Simulation summary

Formula & Symmetry & experimental value & Theory & Result \\
\hline
hexagonal MnPtGa & P63/mmc & a = 4.334, c = 5.583 Å (single crystal, 300 K, single-crystal X-ray diffraction) & AM05 & lattice constant a 4.284 Å; lattice constant c 5.383 Å \\
ferroelectric NaNO2 & - & a = 3.502, b = 5.379, c = 5.521 Å (30 K, diffraction, on the paper's own axes) & hybrid DFT (HSE06) & lattice constant a 3.595 Å; lattice constant b 5.401 Å; lattice constant c 5.567 Å \\